DFT results

DFT (PBE) predicts that NbVN<sub>2</sub> (P4/mmm, #123) has a volume of 9.9 Å^3/atom. DFT (PBEsol) gives TiVCSi (R3m, #160) a volume of 12.0 Å^3/atom. DFT (PBEsol) gives Al<sub>5</sub>PAs<sub>4</sub> (I-4, #82) (under biaxial strain of -1.5% in the (001) plane) a volume of 22.1 Å^3/atom. DFT (PBEsol) predicts that Sr2FeMnO6 (Fm-3m) has a volume of 11.0 Å^3/atom. DFT (PBEsol) predicts that BeSe (P4<sub>2</sub>/mnm, #136) has a volume of 17.7 Å^3/atom. PET-OMAD-S (machine-learned potential) gives Al<sub>8</sub>P<sub>3</sub>As<sub>5</sub> (R3m, #160) (under biaxial strain of -1% in the (0001) plane) a volume of 21.6 Å^3/atom. PBE+D3 predicts that wurtzite CuCl (P63mc) has a volume of 19.3 Å^3/atom. When CuCl (P63mc) is measured, the volume is 21.25 Å³/atom (diffraction). PET-OMat-S (machine-learned potential) predicts that hexagonal Ta5Si3 (P63/mcm) has a volume of 16.1 Å^3/atom. Experimentally, Ta5Si3 (I4/mcm) has a volume of 15.76 Å³/atom (diffraction). DFT (PBEsol) predicts that TaNbO5 (Pmn21) has a volume of 13.8 Å^3/atom. DFT (PBEsol) predicts that Zn<sub>2</sub>HfSnO<sub>6</sub> (R3, #146) (at 16 GPa) has a volume of 10.6 Å^3/atom. PET-OMat-S (machine-learned potential) gives Al<sub>3</sub>GaN<sub>4</sub> (Pm-3m, #221) (at 3 GPa) a volume of 8.7 Å^3/atom. DFT-LDA predicts that AgCu2Sb (F-43m) (at 6 GPa) has a volume of 14.9 Å^3/atom.